Calculated properties

crystal; space group; theory; result; experiment
ordered Mg0.75Cd0.25S0.25Se0.25Te0.5; Cm; rev-vdW-DF2; effective mass of electrons 0.18 m_e; -
ε-TaN; P-62m; SG4; volume per atom 11.2 A^3/atom; volume 11.34 Å³/atom (diffraction)
WPt; P4/nmm; HSE; ΔHf -0.21 eV atom⁻¹; -
HfZr2MoN4; Pmmm; SevenNet-l3i5 (machine-learned potential); wavenumber of the lowest-lying optical phonon at the Brillouin zone centre (negative if imaginary) -107.7 cm⁻¹; -
Sr4CdCuP2As2; Pm; MACE-MPA-0 (machine-learned potential); volume per atom 29.1 A^3/atom; -
ordered In0.5Ga0.5BN2; R3m; PET-MAD-S 1.6 (machine-learned potential); "stiffness matrix element C11 224.5 GPa; stiffness matrix element C12 258.8 GPa; stiffness matrix element C13 111.1 GPa; stiffness matrix element C33 636.8 GPa; stiffness matrix element C44 71.61 GPa"; -
ordered NaIn0.5Al0.5SeS; C2; LDA; volume per atom 24.9 A^3/atom; -
SrGa2; P6/mmm; vdW-DF2; calculated E_gap 0.00 eV; -